Computed values

1. CaB2C6 in Fmm2: an optimally tuned hybrid (PBE-based) calculated band gap indirectness (E_dir − Eg) from the optimally tuned hybrid 0.00 eV, optimally tuned αSR 16.5 %, spread of the WF selected for tuning 2.65 Å²
2. rock-salt manganese(II) oxide: r²SCAN cell volume per atom 10.8 Å³/atom; vs observed: volume = 10.96 Å³/atom (diffraction)
3. Li4CdO3 in R-3m: r²SCAN shear modulus G 61 GPa, Young modulus 153 GPa
4. lanthanum monogermanide (LaGe) in Pnma, orthorhombic: r2SCAN+rVV10 formation enthalpy -0.95 eV atom⁻¹
5. Bi3InS6 in P21/m: r2SCAN+rVV10 E_hull (compound itself excluded from the hull) 21 meV/atom
6. ordered Ga0.25Al0.75P in P-43m, cubic, Fe dopant on an Al site (Fe(Al)): the study of a defect (r2SCAN, against HSE06's band edges) ΔEf of the defect at midgap under optimal growth conditions for its formation 1.58 eV
7. Cu2MgSiSe2S2 in Pmn21: HSE06 calculated energy gap 2.42 eV
8. calcium bismuth oxide Ca4Bi6O13 in Amm2, orthorhombic, Na interstitial (Na(i)): the study of a defect (r2SCAN, against HSE06's band edges) formation energy of the interstitial with the Fermi level at midgap, referenced to the pure element -0.98 eV
9. MgGeP2 in I-42d: r2SCAN+rVV10 formation enthalpy -0.39 eV atom⁻¹
10. stannite Cu2HgSnSe4, H interstitial (H(i)): the study of a defect in HSE06 (with r2SCAN's lattice and size correction) H⁺ interstitial formation energy at the valence band edge with respect to gas-phase H2 (HSE06 hybrid functional) 1.05 eV
11. Hf-Ru compound Hf5Ru3 in P4/mmm, tetragonal, (104) slab: r²SCAN work function Φ 4.42 eV
12. CePd5As in P4/mmm: r²SCAN highest magnetic moment on any atom 0.56 Bohr magnetons, saturation magnetisation μ_0M_s 0.00 T, Fermi-level spin polarization magnitude 0.00 %, energy of the lowest non-ferromagnetic order relative to the ferromagnetic state -6 meV per magnetic atom
13. Hf3PN in Cmcm, orthorhombic, (130) slab: r²SCAN work function Φ 3.53 eV
14. tausonite (strontium titanate): r2SCAN+rVV10 electron effective mass m* 0.68 m₀; vs observed: electron mass = 1.8 mₑ (roughly, a density-of-states mass, at light doping, below 9 K, from the electronic specific heat, on Nb-doped single crystals)
15. ScTi4N6 in Cmcm, (132) surface: r²SCAN work function Φ 2.66 eV
16. Ni-Zn compound Ni13Zn3 in Amm2, orthorhombic: r²SCAN cell volume per atom 10.9 Å³/atom
17. Sc-Rh-Au compound Sc2Rh3Au3 in P4mm, tetragonal: r²SCAN formation enthalpy -0.70 eV atom⁻¹
18. InAsSe in Cmcm, orthorhombic: r2SCAN+rVV10 formation enthalpy -0.27 eV atom⁻¹
19. Pb16MgZn3Ti4Nb8O48 in Cm, monoclinic, (010) slab: r²SCAN surface energy 0.97 J/m²
20. Ca2Au3Sb in Pmm2: r²SCAN formation enthalpy -0.79 eV atom⁻¹
21. Fe-Bi compound FeBi2 in I4/mcm, tetragonal, (100) slab: r²SCAN surface energy 0.11 J/m²
22. tantalum germanide Ta5Ge3 in I4/mcm, tetragonal: PBEsol B0 212 GPa
23. magnesium manganese oxide MgMnO3 in R-3, rhombohedral: a search for hops corrected in HSE06 (with a learned potential, which alone relaxed some or all structures) HSE06 migration barrier of interstitial Cu along the lowest-energy path 2.371 eV
24. nickel gallium germanide Ni2GaGe3 in C222_1, orthorhombic, (011) slab, treated as non-magnetic: r²SCAN work function Φ 4.71 eV
25. strontium titanium oxide Sr4Ti3O10 in I4/mmm, tetragonal, Na dopant on a Sr site (Na(Sr)): r2SCAN, against HSE06's band edges depth of the donor charge transition level from the CBM 2.78 eV, min(ET − EV, EC − ET) for the deepest defect level 0.58 eV, dopant acceptor level above the VBM 0.58 eV
26. WMo7(P2O7)8 in P-1, triclinic: r2SCAN+U (remark: the magnetic order is undecided) magnetization M 0.10 μB per atom
27. Ta3Ni2 in I4/mmm: r²SCAN cell volume per atom 15.1 Å³/atom
28. Ba8Zn15GeO24 in Fmm2, orthorhombic: r2SCANh calculated energy gap 1.91 eV
29. Gd3AsS2 in P-3m1, trigonal: r²SCAN cell volume per atom 23.1 Å³/atom
30. ditantalum silicide (Ta2Si) in I4/mcm, tetragonal, (001) slab: r²SCAN work function Φ 4.55 eV
31. Cs8FeAu8I16Br7 in P1, triclinic: r2SCAN+rVV10 shear modulus G 6 GPa, Young modulus 16 GPa
32. lithium calcium zinc germanide LiCaZn2Ge2 in P-3m1, trigonal: r²SCAN volumetric mass density 4.87 g/cm³, E_hull (compound itself excluded from the hull) 21 meV/atom, E_coh 2.83 eV atom⁻¹, total DOS at the Fermi energy 0.35 per eV per atom